First-principles data

formula & space group & case & method & remark & result & expt. \\
\hline
SrBiO2Br & P21/m & (010) surface, 10.6 Å film & hybrid DFT (HSE06) & - & theoretical band gap 4.19 eV & - \\
ZnO2 & Pa-3 & Mg substituting for Zn, 12.5% Mg & GW (G₀W₀@r2SCAN) & - & theoretical maximum gap around the Fermi energy 5.284 eV; theoretical ε(lowest unoccupied) − ε(highest occupied) 5.284 eV & ZnO2 (Pa-3): band gap 4.5 eV (nanostructure, optical measurement) \\
hexagonal Ti6Al2P & P-62m & neutral phosphorus on the aluminum site, 54-atom cell & DFT (r2SCAN) & - & average outward breathing displacement of the defect's nearest neighbours -0.095 Å; max. displacement of host atoms 0.169 Å & - \\
tetragonal Ta3S2 & I4/mmm & tungsten at the tantalum position (10-fold site), 1 in 15 & r2SCAN+D3(BJ) & - & electronic DOS in a window of about ±0.4 eV centered on the Fermi energy 0.456 states/eV per atom & - \\
tetragonal Sr4Ag & I4/m & - & DFT (r2SCAN) & - & ΔE_f -0.07 eV per atom & - \\
trigonal AlB2N2P & P3m1 & - & rVV10 & - & ΔE_f -0.49 eV per atom & - \\
monoclinic Hg3Zn4Te7 & Cm & cadmium at the zinc position (site 4 of 4), 1 in 12 & hybrid DFT (HSE06) & doubtful: it includes the strain energy of another functional's geometry & energy of substitution 0.00 eV & - \\
tetragonal Sr4SbP2 & I-42d & germanium at the antimony position, 1 in 4 & DFT (r2SCAN) & - & unit cell dimension a 9.541 Å; c-axis length 9.414 Å; ⟨d_NN⟩ (dopant site, 8-fold coordination) 3.369 Å; ΔV_atom/V_atom -0.911 % & - \\
monoclinic Sr3In4Ga2 & C2/m & (010) face, 7.3 Å film & DFT (r2SCAN) & - & surface energy γ 0.74 J/m2 & - \\
trigonal MgYAl4 & P-3m1 & tin at the magnesium position, 1 in 6 & AM05 & doubtful: it includes the strain energy of another functional's geometry & energy of substitution 0.23 eV & - \\
rhombohedral ordered Hg0.25Zn0.75S0.75Se0.25 & R3m & neutral zinc on the mercury site, 32-atom cell, from the pure elements & rev-vdW-DF2 & doubtful: it includes the strain energy of another functional's geometry & E_f -1.51 eV & - \\
monoclinic AgInS2O8 & C2/m & - & MACE-MPA-0 (machine-learned potential) & - & Θ_D (elastic) 287.5 K & - \\
tetragonal YNbO4 & I41/a & (001) surface, 5.4 Å film & DFT (PBEsol) & - & theoretical band gap 4.25 eV & bulk YNbO4 (C2/c): band gap 4.1 eV \\
trigonal Li2ThBr6 & P-31m & atomically thin sheet, 2 layers & LDA (VWN) & - & theoretical band gap 3.96 eV & - \\
cubic V2Al3 & P4132 & - & DFT (PBEsol) & without LO-TO splitting & highest-frequency Γ mode without LO–TO splitting 373 cm⁻¹ & - \\
orthorhombic Co7Ag3 & Amm2 & - & optPBE-vdW & doubtful: it includes the strain energy of another functional's geometry & ΔE_f 0.30 eV per atom & - \\
monoclinic Ba2Mg6In & C2/m & - & hybrid DFT (HSE06) & - & theoretical band gap 0.00 eV & - \\
tetragonal ordered Zn0.5Cd0.5SnSb2 & I-4 & - & WC & - & volume 32.4 Å3/atom & - \\
6R-tantalum(IV) selenide & - & strontium at the tantalum position (site 1 of 2), 1 in 8 & r2SCAN+D3(BJ) & - & energy of substitution 0.65 eV & - \\
monoclinic Ge2BiSb3Te8 & Pm & atomically thin sheet, 1 layer & HSE06@PBE & - & theoretical band gap 0.70 eV & - \\
L12 trinickel aluminide & - & (311) face, 4.2 Å film & DFT (r2SCAN) & doubtful & E_vac − E_F 4.63 eV & - \\
L10 NiFe & - & (110) face, 5.2 Å film & r2SCAN+rVV10 & - & electronic DOS in a window of about ±0.2 eV centered on the Fermi energy 0.877 states/eV per atom; DOS spin polarization near E_F -59.51 %; largest atomic spin magnetic moment 3.162 μ_B & - \\
tetragonal Ta3W4Cr & P4/mmm & (110) face, 4.5 Å film & DFT (PBEsol) & - & surface energy γ 3.18 J/m2 & - \\
orthorhombic Ta2NbWRu2 & Cmmm & - & DFT (PBEsol) & - & electronic DOS in a window of about ±0.2 eV centered on the Fermi energy 0.724 states/eV per atom; Voigt–Reuss–Hill shear modulus 104.0 GPa; aggregate Young's modulus Y (VRH) 276.2 GPa; Poisson's ratio from the Hill-averaged bulk and shear moduli 0.328; polycrystalline longitudinal sound velocity 5.248 km/s; polycrystalline transverse sound velocity 2.658 km/s & - \\
orthorhombic ordered W0.5Mo0.5Ru2Ir & Amm2 & neutral vacant ruthenium site (site 2 of 3), 32-atom cell & DFT (r2SCAN) & - & electronic DOS in a window of about ±0.4 eV centered on the Fermi energy 0.686 states/eV per atom & - \\
tetragonal Li2BaSiTe4 & I-42m & (100) face, 15.0 Å film & DFT (LDA) & - & conduction band minimum below the vacuum level 4.52 eV & - \\
rhombohedral CoAgCu5 & R3m & (11-20) face, 3.9 Å film & DFT (PBEsol) & - & total magnetic moment per atom 0.25 μB per atom & - \\
cubic tin(IV) oxide (SnO2) & Fd-3m & (001) face, 11.2 Å film & HSE06@PBE & - & conduction band minimum below the vacuum level 4.89 eV & SnO2 (P42/mnm): electron affinity 4.5 eV \\
tetragonal TaPt & P4/nmm & (110) face, 9.4 Å film & r2SCAN+D3(BJ) & - & electronic DOS in a window of about ±0.2 eV centered on the Fermi energy 0.739 states/eV per atom & - \\
monoclinic La3Pd5Si & C2/m & cobalt at the palladium position (12-fold site), 1 in 20 & DFT (PBEsol) & - & electronic DOS in a window of about ±0.4 eV centered on the Fermi energy 0.571 states/eV per atom; DOS spin polarization near E_F -2.84 %; total magnetization of the cell 0.326 μ_B; largest atomic spin magnetic moment 0.388 μ_B & - \\
monoclinic ordered HfS1.5Se0.5 & P21/m & atomically thin sheet, 1 layer & HSE06+D3 & - & cleavage energy E_cl 0.24 J/m2 & - \\
cubic V7Pt & Im-3m & palladium at the platinum position, 1 in 4 & DFT (r2SCAN) & - & energy of substitution 1.49 eV & - \\